First-principles data

We ran r2SCAN, from the optical spectrum on Ru2AuAl3 (P4/mmm) and found that its plasma energy of the free electrons is 5.29 eV. When ε-ZrH2 (No. 139) is calculated with PBEsol, harmonic, the lowest optical phonon at Γ (negative if imaginary) by PBEsol is 1067 cm⁻¹, the highest phonon at Γ without the LO shift by PBEsol is 1301 cm⁻¹, the lowest phonon among the waves that double the cell (negative if imaginary) by PBEsol is 116 cm⁻¹, the most imaginary phonon (negative, or 0 if there is none) by PBEsol is 0 cm⁻¹, the top of the phonon spectrum by PBEsol is 1322 cm⁻¹ and the mean phonon frequency by PBEsol is 849 cm⁻¹. We ran r2SCAN, of the electrons alone, at long wavelengths on Hg2Mo4Te3Se5 (Pm) and found that its birefringence is 1.228 and its refractive index is 3.745. We ran r²SCAN on rhombohedral GaZnNa2H2 (No. 160) and found that its formation energy is -0.15 eV/atom. When CsLa(SeO4)2 (P21/c) is calculated with HSE06, on the structure from r2SCAN, the electronic permittivity in HSE06 is 2.74. We ran r2SCAN with independent particles and HSE06's gap, where absorption reaches 1 per μm on tetragonal Mg2AgKF6 (No. 123) (remark: by direct transitions alone, 0.84 eV above the indirect gap) and found that its photon energy at which absorption reaches 1 per μm is 6.14 eV. We ran r2SCAN+rVV10 on cubic Na3PS4 (No. 217) and found that its density is 2.29 g/cm³, its energy above competing phases is 6 meV/atom and its cohesive energy is 3.46 eV/atom. As measured, it has a density of 2.2 g/cm³ (cubic, approximate value). We ran r²SCAN on SrTh2N2F4 (P4/nmm) and found that its density is 7.53 g/cm³, its energy above competing phases is 3 meV/atom and its cohesive energy is 6.47 eV/atom. When tetragonal Pb2Al8Tl2Cu3 (No. 139) is calculated with anisotropic Eliashberg theory in r2SCAN, the superconducting temperature by anisotropic Eliashberg theory in r2SCAN is 2.0 K. When HoHf3TaC5 (R3m) is calculated with GGA-PBEsol, the rise of pressure for each kelvin at fixed volume and 300 K by PBEsol is 4.35 MPa/K and the absolute value of the mean linear thermal expansion at 300 K by PBEsol is 6.2 10⁻⁶/K. We ran HSE on monoclinic Pt2PdS6 (No. 14) and found that its formation energy is -0.43 eV/atom. We ran r2SCAN+rVV10 on cubic Mg4As2S (No. 227) and found that its hole mass in the heaviest direction is 0.85 mₑ, its holes' distance to the next band at their edge is 0.00 eV, its electrons' least distance to the next band, among the states near their edge is 2.13 eV, its holes' least distance to the next band, among the states near their edge is 0.00 eV and its mean mass of the heavier carrier is 0.85 mₑ. When rocksalt CuBr is calculated with r²SCAN, the Fröhlich coupling α of the holes is 4.11, the binding of the holes' large polaron is 62.3 meV, the mean energy of the longitudinal polar phonons is 14 meV, the electronic permittivity behind the polarons is 6.90 and the static permittivity behind the polarons is 77.6. When cubic IrMoTi2 (No. 225) is calculated with r²SCAN, the phonon-limited resistivity at 300 K along the best direction in r2SCAN is 19.01 μΩ cm. When NbBO4 (I-4) is calculated with r²SCAN, the density is 2.62 g/cm³ and the cohesive energy is 6.63 eV/atom. As measured, NbBO4 (zircon type, I41/amd) has a density of 5.27 g/cm³ (X-ray density). We ran GGA-PBEsol on hexagonal SnCuBiPb3Te6 (No. 173) and found that its theoretical least direct gap is 0.19 eV. When tetragonal W2PbBaO8 (No. 82) is calculated with HSE06 with spin-orbit coupling, the theoretical band gap is 4.57 eV. When tetragonal Cu4KS3 (No. 123) is calculated with r²SCAN, the phonon-limited resistivity at 300 K along the best direction in r2SCAN is 59.98 μΩ cm. We ran r²SCAN on tetragonal K5CsO2I2 (No. 123) and found that its electronic permittivity is 3.04. We ran r2SCAN+rVV10 on hexagonal CaSi2 (No. 194) and found that its volume is 20.7 Å³/atom. In experiments on CaSi2 (P-3m1), the volume is 22.25 Å³/atom (diffraction). We ran r2SCAN+D4 on rhombohedral Ge2TeSe (No. 160) and found that its formation energy is -0.13 eV/atom. When Be(BF4)F (P21) is calculated with r2SCAN+rVV10, the lowest optical vibration at Γ is 58 cm⁻¹ and the highest vibration at Γ, with the longitudinal shift is 1392 cm⁻¹. When Lu3CuC4 (Immm) is calculated with r²SCAN, the volume is 12.9 Å³/atom. We ran r²SCAN on SrSiTeO6 (P312) and found that its net magnetic moment is 0.00 μB/atom. We ran r²SCAN on monoclinic AuSbBr4 (No. 5) and found that its volume is 35.6 Å³/atom. When monoclinic PbRb2GeBr6 (No. 7) is calculated with r²SCAN, the volume is 36.5 Å³/atom. We ran r2SCAN, from the Fermi surface on isoferroplatinum (Pt3Fe) and found that its mean plasma frequency is 4.21 eV. We ran linear response in r2SCAN on D023 Al3Hf and found that its electron-phonon coupling λ is 0.23. We ran isotropic Eliashberg theory in r2SCAN on tetragonal InAcLa2 (No. 123) and found that its superconducting temperature by isotropic Eliashberg theory in r2SCAN is 12.9 K. We ran r²SCAN on cubic RuMoGe (No. 216) and found that its volume is 16.7 Å³/atom. When hexagonal Ti3C2O (No. 194) is calculated with linear response in PBEsol, the electron-phonon coupling λ is 0.27. We ran r²SCAN on tetragonal YB2C2 (No. 127) and found that its spin polarisation of the current, negative for the minority spin is 0.0 %, its lowest plasma frequency of any direction is 5.11 eV, its highest plasma frequency of any direction is 5.24 eV, its resistivity times mean free path is 15.0 10⁻¹⁶ Ω m², its resistivity times mean free path, along the best axis is 14.1 10⁻¹⁶ Ω m² and its resistivity times mean free path, along the worst axis is 15.4 10⁻¹⁶ Ω m².